DFT results

Calculations on zinc blende GaAs (at 6 gigapascals) with DFT (PBEsol) yield a bulk elastic modulus of 97 GPa. When GaAs (F-43m) at ambient pressure is measured, the bulk modulus is 76 GPa (polycrystal, 298 K).
With DFT (PBEsol), we obtain for Mg3STe2 [I-4m2, #119] a static dielectric constant κ of 7.9.
With PBE+D3(BJ), we obtain for H2CdO2 [P-3m1, #164] (-2.4% biaxial strain parallel to (0001)) a bulk elastic modulus of 53 GPa. Experiment gives unstrained H2CdO2 (P-3m1) a bulk modulus of 37.6 GPa (powder, 300 K, X-ray diffraction in a diamond anvil cell).
Calculations on BaTe3 [P-421m, #113] with SCAN (remark: doubtful: this method may have relaxed the cell to another structure than the given one) yield a reciprocal of the direction-averaged inverse hole effective mass of 2.624 m0.
With DFT-LDA, we obtain for HgBeS2 [R3m, #160] a ΘD (elastic) of 279.5 K.
With r2SCAN meta-GGA, we obtain for Ag [Fm-3m] (+0.75% biaxial strain in the (001) plane) an in-plane ρ0 × λ (⊥ c) of 8.493 10⁻¹⁶ Ω m², a bulk resistivity × MFP, c direction of 8.524 10⁻¹⁶ Ω m², a strain energy per atom of 0.432 meV per atom and a mean in-plane stress (negative in compression) of 0.603 GPa.
With revTPSS, we obtain for 3C-SiC [F-43m] (-3.6% biaxial strain in the (001) plane) an atomic volume of 9.8 Å^3/atom. Experiment gives unstrained SiC (F-43m) a volume of 10.35 Å³/atom (diffraction).
With PW91+SOC, we obtain for BeTe [F-43m] (-0.8% biaxial strain in the (001) plane) a calculated minimum direct energy gap of 3.279 eV. In experiments on unstrained BeTe (zinc blende, F-43m), the smallest direct gap is 4.1 eV (300 K, optical reflection).
Calculations on zinc-blende GaP [F-43m] (+0.8% biaxial strain in the (001) plane) with DFT (PBEsol) (remark: without LO-TO splitting) yield an ω_max(Γ) of 353 cm-1. In the lab, unstrained GaP (zinc blende, F-43m) shows a highest zone-centre phonon of 367 cm⁻¹ (Raman spectroscopy).
With AM05, we obtain for CaIrSi3 [I4mm, #107] an E_form of -0.68 eV atom⁻¹.
Calculations on cassiterite (SnO2) (at 12 gigapascals) with rigid-ion Morse (force field) yield an atomic volume of 11.4 Å^3/atom. Experimentally, SnO2 (P42/mnm) at ambient pressure has a volume of 11.92 Å³/atom (diffraction).
With SCAN, we obtain for GeSi5 [I-4m2, #119] an atomic volume of 20.4 Å^3/atom.
With rev-vdW-DF2, we obtain for BN [Fmm2, #42] (+3% biaxial strain parallel to (010)) a calculated minimum direct energy gap of 4.311 eV. In the lab, BN (hexagonal layered, P63/mmc) shows a smallest direct gap of 6.36 eV (film, 300 K, photocurrent excitation spectroscopy).
Calculations on SnPb3Te4 [Pm-3m, #221] with PET-OMAD-S (machine-learned potential) yield an E_form of -0.35 eV atom⁻¹.
With DFT (PBEsol), we obtain for tetragonal CsAuI3 perovskite [I4/mmm, #139] (remark: without LO-TO splitting) an ω_max(Γ) of 190 cm-1.
With EAM (force field), we obtain for L12 PdPt3 a bulk elastic modulus of 284 GPa.